scheelite-type barium tungstate in I41/a by HSE06, of the electrons alone, at long wavelengths => optical birefringence 0.002, refractive index (RI) 1.769 [observed: refractive index 1.84]
rhombohedral Ba2SrTeO6 in R-3 by HSE06, of the electrons alone, at long wavelengths => optical birefringence 0.011, refractive index (RI) 1.868
BaCa(O2)2 in P-1 by r2SCAN, of the electrons alone, at long wavelengths => optical birefringence 0.132, refractive index (RI) 1.825
orthorhombic nickel tellurite (NiTeO3) in Pnma by HSE06, on the structure from r2SCAN+U, of the electrons alone, at long wavelengths => optical birefringence 0.156, refractive index (RI) 2.244
trigonal barium metatantalate (BaTa2O6) in P-31m by HSE06, of the electrons alone, at long wavelengths => optical birefringence 0.215, refractive index (RI) 1.872
monoclinic Pb2WO5 in C2/m by r2SCAN+U, of the electrons alone, at long wavelengths => optical birefringence 0.112, refractive index (RI) 2.050
cubic Ba2CaTeO6 in Fm-3m by HSE06, of the electrons alone, at long wavelengths => optical birefringence 0.000, refractive index (RI) 1.880
monoclinic TlHPO3 in P21/c by HSE06, of the electrons alone, at long wavelengths => optical birefringence 0.028, refractive index (RI) 1.706
tetragonal yttrium phosphate by HSE06, of the electrons alone, at long wavelengths => optical birefringence 0.099, refractive index (RI) 1.734 [observed: size of the birefringence 0.095 (xenotime, at 589 nm), refractive index 1.72]
fergusonite gadolinium niobate by HSE06, on the structure from r2SCAN, of the electrons alone, at long wavelengths => optical birefringence 0.103, refractive index (RI) 2.076
rhombohedral Pb4Hf3TeO13 in R3m by HSE06, of the electrons alone, at long wavelengths => optical birefringence 0.018, refractive index (RI) 2.194